Simulation summary

Formula & Symmetry & Case & Method & Ionization energy [eV] & observed \\
\hline
CuH & #186 & (11$\bar{2}$0)-oriented surface, thickness t = 5.7 Å & rSCAN & 4.44 & - \\
Cd$_{5}$Se$_{4}$Te & #82 & (100)-oriented surface, thickness t = 9.7 Å & HSE03 & 5.88 & - \\
Hf$_{3}$Ti$_{2}$S$_{10}$ & - & Se$_{S}$ (site 3 of 5) in a sheet, 1 in every 20 substituted & r2SCAN & 6.44 & - \\
AuTe2Cl & Cm & (010) surface plane, 4.0 Å film & PBEsol & 5.41 & - \\
BaSiO3 & P212121 & (001) surface, 6.2 Å film & HSE06 & 5.97 & - \\
BiF$_{2}$Cl & - & thin film exposing the (001) face, around 14 Å in thickness, indices relative to the ordered structure's axes & PBEsol & 7.94 & - \\
Cs$_{2}$SnCl$_{3}$Br & #107 & (100)-oriented surface, thickness t = 8.2 Å & PBEsol+D3 & 4.52 & - \\
Ca$_{2}$BiF & #129 & (001)-oriented surface, thickness t = 8.8 Å & optB88-vdW & 2.83 & - \\
BeZnS$_{2}$ & - & thin film exposing the (11$\bar{2}$0) face, ≈7-Å-thick layer, film plane {110} in the underlying cubic frame & PBEsol+D3(BJ) & 6.31 & - \\
SrTiO$_{3}$ & #148 & (11$\bar{2}$0)-oriented surface, thickness t = 10.7 Å & r2SCAN+D3(BJ)-ATM+SOC & 5.97 & SrTiO3 (cubic perovskite, Pm-3m): ionisation energy 7.5 eV ((001) face, photoelectron spectroscopy) \\
AgInTe$_{2}$ & #33 & (010)-oriented surface, thickness t = 9.1 Å & r2SCAN & 5.46 & - \\
Sr$_{2}$CaI$_{6}$ & #12 & nanosheet, 2 layers thick & rVV10 & 6.74 & - \\